Calculated properties

| formula | space group | system | lab value | functional | remark | result |
|---|---|---|---|---|---|---|
| spessartine garnet Mn<sub>3</sub>Al<sub>2</sub>Si<sub>3</sub>O<sub>12</sub> | - | - | - | HSE06 | in its own antiferromagnetic order | net spin moment 0.00 μB per atom |
| rock-salt FeO | - | on the r2SCAN+U structure | - | G₀W₀@r2SCAN+U with spin-orbit coupling | - | calculated electronic band gap 1.91 eV |
| monoclinic Ga<sub>2</sub>Se<sub>3</sub> | - | - | volume = 24.56 Å³/atom (diffraction) | r2SCAN+D3 | - | volume per atom 24.6 Å^3/atom |
| trigonal ZrSeS | P3m1 | - | - | HSE06+D3 | - | unit-cell parameter a 3.676 Å; c lattice constant 5.791 Å |
| B6P | R-3m | - | Debye temperature = 1160 K (boron carbide type, from elastic constants, sound velocities) | r2SCAN+D4 | - | longitudinal sound velocity 13.6 km/s; shear sound velocity 8.84 km/s; Debye temperature θ<sub>D</sub> 1405 K |
| AgCd2GaS4 | Pmn21 | - | a = 8.139, b = 6.939, c = 6.601 Å (293 K, diffraction, on the paper's own axes) | rVV10 | - | unit-cell parameter a 8.249 Å; b 7.002 Å; c lattice constant 6.716 Å |
| MgAl2O4 spinel | Fd-3m | - | volume = 9.87 Å³/atom (diffraction) | rev-vdW-DF2 | - | volume per atom 9.6 Å^3/atom |
| trigonal Mn<sub>4</sub>Nb<sub>2</sub>O<sub>9</sub> | P-3c1 | - | volume = 11.74 Å³/atom (diffraction) | r2SCAN+rVV10 | - | volume per atom 11.4 Å^3/atom |